Calculations on Ra2FeNbO6 (#186) with r²SCAN yield a calculated direct band gap of 1.74 eV. Calculations on AlSb, doped with 10^17.55 cm⁻³ Zn, grown at 400 °C with anion share 0.3 with HSE (33% exact exchange) defect energies in mass action (remark: an upper limit) yield a log₁₀(compensating charge density/cm⁻³) of 12. Calculations on U2N2ICl (P4mm) with r²SCAN+rVV10 (remark: the magnetic order is undecided) yield a largest site-resolved magnetic moment of 1.75 μB, a μ_0M of 0.37 T, a modulus of the electron spin polarization P(E_F) of 100 % and an energy by which FM order is favored over the best competing order of 1 meV per magnetic atom. Calculations on TlCa2BiO6 (#146) with HSE06 yield a calculated E_g of 2.7 eV. With r²SCAN, we obtain for the (11-2) surface of HfZr2 (Cm) an E_surf of 1.9 J m⁻². With HSE06, we obtain for Sr3SnSe4 (#217) a calculated direct band gap of 2.86 eV. With the study of a defect (r²SCAN+rVV10, against HSE06's band edges), we obtain for a H interstitial defect in In2ThI6 (#14) an energy of formation of the defect with the Fermi energy at the gap centre, in the growth limit that favours it of 1.40 eV. Calculations on AgPo2Br (#14) with HSE06 yield a calculated E_g of 1.2 eV. With r²SCAN, we obtain for Si: silicon with 3 B added and 4 Si removed, in charge state −2, structure c2391c an E − E_start of -0.28 eV. Calculations on KBi2CuS4 (#10) (element: Cu, temperature: 600, vacancies: 0) with PET-MAD corrected by r²SCAN, by classical dynamics yield a log Cu tracer diffusivity (or upper bound) in the defect-free crystal at 600 K of -5.47 log₁₀ of cm²/s, a log σ_ion (or upper bound) for Cu in the ideal lattice from DFT-corrected MLIP MD at T = 600 K of -1.01 S/cm and an Arrhenius activation energy of copper diffusivity in the pristine bulk crystal from MD simulations using a DFT-corrected machine-learning potential of 0.21 eV. With LDA, we obtain for K3Na3La4O9 (R3m) a calculated direct band gap of 2.82 eV. With HSE06, we obtain for vacancy-ordered double perovskite rubidium hexachloropalladate a calculated direct band gap of 2.59 eV, a crystallographic density D_x of 3.16 g/cm3 and a ΔE vs. competing phases of -49 meV atom⁻¹. Calculations on Gd2CCl (#166) with r²SCAN yield an atomic volume of 20 Å³/atom. With PBE-D3(BJ), we obtain for BPO4 with the ATS framework at 400 K and 8 bar an energy with respect to the quartz polymorph of 2.84 kJ/mol per T. Calculations on CaPtF6 (P-31c) with r²SCAN+rVV10 yield a calculated direct band gap of 3.32 eV. With r²SCAN, we obtain for Bi2Si3O9 (P63/m) a net magnetic moment μ of 0.0 Bohr magnetons per atom. Calculations on Zr2As (#139) with r²SCAN yield a net magnetic moment μ of 0.0 Bohr magnetons per atom. Calculations on lithium hafnate (#15) with r²SCAN yield a crystallographic density D_x of 6.69 g/cm3, a ΔE vs. competing phases of -23 meV atom⁻¹ and a cohesive energy of 6.01 eV atom⁻¹. In experiments on Li2HfO3 (Cc), the density is 6.54 g/cm³ (directly measured, not X-ray density). Calculations on AlN: AlN with 2 Ge added, and 2 Al and 1 N removed, in charge state +1, structure 4d89af with our DFT code (PBEsol) yield an E − E_start of -1.28 eV. Calculations on Ag on Ga in CHA-type silica with 0 Ge with r²SCAN-D4 yield a magnitude of the CO adsorption energy of 104 kJ mol⁻¹, a magnitude of the CO2 adsorption energy of 41.2 kJ mol⁻¹, a mass per unit volume of 1.82 g/cm3 and a diameter of the largest sphere that can pass through the pores of 3.0 Å. With RPBE, we obtain for Ag(111) at 300 °C and 100 Pa (remark: counted from water less hydrogen) an O adsorbate energy of 2.23 eV. With r²SCAN, we obtain for Li2BaO2 (#140) a calculated direct band gap of 3.45 eV. With VASP (PBEsol), we obtain for WS2:Nb (N_Nb = 10^19.5 cm⁻³, T_growth = 700 °C, anion share = 0.7) (remark: an upper limit) a log₁₀(compensating charge density/cm⁻³) of 12. Calculations on a 4H-SiC crystal grown in hydrogen (10^−1 bar, 1500 °C, anion share 0.1) with Al incorporated at 10^17.8 cm⁻³ and then heat-treated at 1200 °C with VASP (PBEsol with hybrid band edges) (remark: hydrogen from H2 or its compound with the anion, whichever gives it the lower chemical potential) yield a common logarithm of the number of holes per cubic centimeter of 15.75, an acceptor ionization energy of 0.354 eV and a supersaturation in energy terms of -0.665 eV. With r²SCAN, we obtain for Bi2P4O13 (C2/c) a net magnetic moment μ of 0.0 Bohr magnetons per atom. Calculations on Pr2ScPt2 (#148) with the Hubbard-I limit (on PBEsol, with multiplets scaled to measurement) yield a Hubbard-I f-ion valence of 3 and a VB → f electron transfer energy in the Hubbard-I limit of 2.3 eV. With r²SCAN, we obtain for a (0001) slab of Pd9P (#189) an E_surf of 1.4 J m⁻². With our DFT code (r²SCAN), we obtain for Al-doped 4H-SiC (10^18.7 cm⁻³) grown at 1500 °C with an anion share of 1 (remark: an upper limit) a log₁₀(compensating charge density/cm⁻³) of 12. Calculations on YThN2 (#166) with r²SCAN yield a crystallographic density D_x of 9.03 g/cm3, a cohesive energy of 6.73 eV atom⁻¹ and a density of states at the Fermi level of 0.27 per eV per atom. Calculations on alluaudite-like Na3In2(PO4)3 with r²SCAN yield a hole self-trapping energy of 1.22 eV and a hole polaron level depth (ε_pol − E_VBM) of 2.92 eV. Calculations on RbNbCl6 (C2/c) with r²SCAN yield an atomic volume of 28 Å³/atom. Calculations on strained Al32Ga16N48:C with ε = −1% with VASP (PBEsol, Makov-Payne) yield a depth of the (+/−) level of 0.280 eV and an optical ionisation energy (E_opt) of 1.76 eV.